{"formula": "β-CN2Sr", "sg": "R-3m, rhombohedral", "measured": "a = 3.973, c = 15.028 Å (293 K, diffraction)", "xc": "PBEsol", "cell length a [Å]": 3.946, "unit-cell parameter c [Å]": 15.07, "D_calc [g/cm³]": 3.130, "average nearest-neighbor distance [Å]": 1.580, "minimum first-shell distance around Sr [Å]": 2.610, "longest Sr bond length in the first coordination shell [Å]": 2.610}